Calculated properties

PBE gives Ba2N4ScV (space group #99) (biaxial ε∥ = -1.2%, (100) plane) a theoretical electronic band gap of 0.00 eV.
SCAN gives a two-dimensional crystal of BrGe2P (-1.2% uniaxial strain along the shortest lattice vector) a theoretical electronic band gap of 1.33 eV.
Measurements on GeTe (distorted rock salt, R3m) find a band gap of 0.6 eV. HSE06 gives cubic germanium telluride a theoretical electronic band gap of 0.35 eV.
PBEsol gives Hg6SSe2Te3 (space group P3m1) (on the lattice of Cd6SSe2Te3) a theoretical electronic band gap of 0.00 eV.
PBEsol gives a two-dimensional crystal of NbSe4W (cell parameters taken from NbWS4) a theoretical electronic band gap of 0.00 eV.
Measurements on unstrained Br3Cs2I3Sn (cubic, Fm-3m) find a band gap of 1.43 eV. LDA gives Br3Cs2I3Sn (space group #160) (biaxial ε∥ = +1%, (11-20) plane) a theoretical electronic band gap of 0.47 eV.
HSE06 gives B2HgO6Ti (space group #148) a theoretical electronic band gap of 3.78 eV.
LAK gives Hf3N8Nb5 (space group #42) a theoretical electronic band gap of 0.00 eV.